Calculated properties

## olivine-type Mg2SnSe4
r²SCAN+rVV10 results
density: 4.59 g/cm³
energy above competing phases: 11 meV/atom
cohesive energy: 3.58 eV/atom

## Ag2CdGeS4 [Pna2_1, orthorhombic]
derived from AMSET without the carriers' screening of phonons (r²SCAN's bands fitted to HSE06's, with spin-orbit coupling), and from the phonons' Boltzmann equation (r²SCAN) results
peak figure of merit with holes at 900 K for the lattice scaled from 300 K: 1.07

## BaSrGaTaO6 [F-43m], (111) surface
r²SCAN results
surface energy: 1.47 J/m2

## CdZn3Te4 [P-43m, cubic]
HSEsol, of the electrons alone, at long wavelengths results
birefringence: 0.000
refractive index: 2.725

## CdZn3Se4 [P6_3mc, hexagonal], carriers: electrons
full matrix elements in PBEsol, on HSE06's bands results
electron mobility from full matrix elements: 810 cm²/(V s)

## Pd4Au5 [C2/m, monoclinic]
r²SCAN results
net magnetic moment: 0.00 μB/atom

## Ti2Sn3O10 [Pca21], (130) surface
r²SCAN results
surface energy: 1.41 J/m2

## Ag6PbSnGe6Si2P12 [Cm], pair: Ge Sn
a learned potential, in random cells that it relaxed and DFT didn't results
ordering energy by a learned potential, in cells that it relaxed and DFT didn't: 9 meV per atom

## MgZn3O4 [P6_3mc, hexagonal], temperature: 300
r²SCAN results
lattice thermal conductivity in its best direction at 300 K by the Boltzmann equation in r2SCAN: 32.22 W/(m K)
mean lattice thermal conductivity with one isotope of each element at 300 K by the Boltzmann equation in r2SCAN: 31.54 W/(m K)
share of the heat-carrying phonons' scattering that is by four-phonon collisions at 300 K by the Boltzmann equation in r2SCAN: 8.4 %
free path beyond which half of the heat is carried at 300 K by the Boltzmann equation in r2SCAN: 175.2 nm
lattice thermal conductivity along a at 300 K by the Boltzmann equation in r2SCAN: 28.01 W/(m K)
lattice thermal conductivity along b at 300 K by the Boltzmann equation in r2SCAN: 28.01 W/(m K)

## SiS2 [I-42d, tetragonal]
HSE results
volume: 44.7 Å³/atom
experiment: SiS2 (Ibam): volume 24.96 Å³/atom (diffraction)

## K5MnZrTaO5F6 [P4/nmm, tetragonal]
r²SCAN+U+rVV10 results
bulk modulus: 86 GPa

## LiCu2Bi9 [P3m1, trigonal]
r²SCAN+rVV10 results
density: 9.30 g/cm³
cohesive energy: 2.70 eV/atom
states at Fermi level: 0.159 per eV per atom